formula  symmetry  case  experiment  functional  result
LaRu2Si2  I4/mmm  -  -  r2SCAN  average volume per atom 17.9 Å^3/atom
Ti2NH  P3m1  -  -  PBEsol+DMFT at 600 K with a fixed double counting, paramagnetic  Eg (DMFT, paramagnetic) 0.0 eV; mass enhancement m*/m from DFT+DMFT 1.17; DMFT electronic specific heat coefficient per formula unit 3.0 mJ/(mol K²); maximum DMFT instantaneous local moment √⟨m_z²⟩ 1.55 μ_B; max. long-lived local moment mz (DMFT, PM phase) 0.07 μ_B
Sr3Si2As4  C2/c  -  -  diffusion Monte Carlo on cohesion (with LDA's fixed nodes)  diffusion Monte Carlo cohesive energy 3.84 eV per atom
YAlCO  P6_3mc  -  -  AFQMC on the volume (with the RPA's size correction)  B_AFQMC 164.7 GPa; V0 (AFQMC) 13.39 Å^3/atom; auxiliary-field quantum Monte Carlo correction to the volume 0.1 %
CdGaAlS4 (cadmium gallium aluminum sulfide)  I-4  -  -  HSE06, with r2SCAN's spin-orbit correction  calculated bandgap of the PV cell absorber 3.59 eV
K3TaTe4  I-43m  -  -  PBEsol+DMFT at 600 K with a fixed double counting  percentage of magnetic-ion-derived states at the poorer edge of the DMFT gap Eg, reported as 0 if Eg is zero or set by a wide band 0.00 %
ScIn(BO3)2  R-3  -  -  r2SCAN  ΔHf -2.78 eV per atom
CaRu2Ga3 intermetallic  Cmcm  -  -  r2SCAN  average volume per atom 18.0 Å^3/atom
Mg3Si9B36C  R3m  -  -  HSE06  calculated energy gap 1.64 eV
Lu2IrGe2  C2/m  -  -  r2SCAN  bulk elastic modulus 115 GPa
YNbGe (yttrium niobium germanide)  P4/nmm  -  -  r2SCAN  ΔHf -0.76 eV per atom
(0001)-oriented D019 Co3Pt surface  -  -  -  r2SCAN  surface energy σ 2.10 J/m^2
Zn5TeSe4  I-4m2  -  -  HSE06  calculated energy gap 2.11 eV
Zr2NiAs (zirconium nickel arsenide)  P2_1/m  (012) face, NM calculation  -  r2SCAN  surface energy σ 1.51 J/m^2
Mg2Si  Fm-3m  (110) surface  -  r2SCAN  surface energy σ 0.86 J/m^2
Zr3Cr2Ga6 intermetallic  Pmmn  (111) face  -  r2SCAN  surface energy σ 1.68 J/m^2
Ra2GaSbS5  Pnma  -  -  r2SCAN+rVV10  ΔHf -1.49 eV per atom
(10-14)-oriented SrGe(BO3)2 surface  R-3  -  -  r2SCAN  surface energy σ 0.71 J/m^2
(112)-oriented orthorhombic Mn2B surface  -  -  -  r2SCAN  electron work function 4.18 eV
MgSb2(PO4)2(OH)2  P1  -  -  r2SCAN  average volume per atom 12.9 Å^3/atom
MoRu4Ga3 intermetallic  I4/mmm  -  -  r2SCAN  magnetic moment 0.00 Bohr magnetons per atom
AgMg2InSe4  Pmn21  -  -  r2SCAN+rVV10  modulus of rigidity (G) 14 GPa; Young's modulus of elasticity 39 GPa
AgMg2AlSe4 (silver magnesium aluminum selenide)  I-42m  -  -  G0W0 from HSE06 with spin-orbit coupling  E_inv (G0W0, negative for inverted bands) 3.65 eV; G₀W₀ margin of the topological class 3.65 eV
β-GaO(OH)  -  -  GaO(OH) (Pnma): band gap 4.9 eV (nanostructure, UV-vis absorption)  HSE06  calculated energy gap 5.21 eV